Computed values

Task: estimate the r2SCAN result for Cu₅Y₄As₈ (Amm2).
Answer: calculated energy band gap 0.00 eV

Task: estimate the r2SCAN result for Pt₂IrCa₈ (Cm).
Answer: calculated energy band gap 0.00 eV

Q: What does r2SCAN+rVV10 give for Ac₄N₂Se₂S (C2/m)?
A: The calculated energy band gap is 1.25 eV.

Task: estimate the r2SCAN result for GaPtRh₂Sc₄ (R3̄m).
Answer: calculated energy band gap 0.00 eV

Q: What does HSE06 give for K2ScGaF6 (Fm-3m)?
A: The calculated energy band gap is 5.09 eV.

Q: What does r2SCAN give for PdNaF₆ (R3̄)?
A: The calculated energy band gap is 0.00 eV.

Q: What does r2SCAN give for Ga₁₂PdGd₄ (Im3̄m)?
A: The calculated energy band gap is 0.00 eV.

Q: What does HSE06 give for Ta₂SrRaO₇ (Immm)?
A: The calculated energy band gap is 3.74 eV.

Task: estimate the r2SCAN+rVV10 result for difluorochloronium tetrafluoroborate (P2₁/c).
Answer: calculated energy band gap 4.02 eV

Q: What does HSE06 give for PaGaKCl₆ (P3̄1c)?
A: The calculated energy band gap is 3.47 eV.

Q: What does r2SCAN give for Nb2VB4 (Immm)?
A: The calculated energy band gap is 0.00 eV.

Q: What does HSE06 give for CuLiCs₂Cl₄ (Fddd)?
A: The calculated energy band gap is 4.44 eV.

Q: What does HSE06 give for Pa₂YO₆ (Immm)?
A: The calculated energy band gap is 0.00 eV.

Q: What does HSE06 give for PdEu₂H₄ (Pnma)?
A: The calculated energy band gap is 1.66 eV.

Q: What does r2SCAN give for Pt₃Rh₃Ru₂ (Immm)?
A: The calculated energy band gap is 0.00 eV.

Q: What does r2SCAN+U give for BaFe₂P₂O₈ (P3₁21)?
A: The calculated energy band gap is 2.93 eV.
Experiment gives BaFe2P2O8 (R-3) an optical gap of 1.5 eV (optical spectroscopy).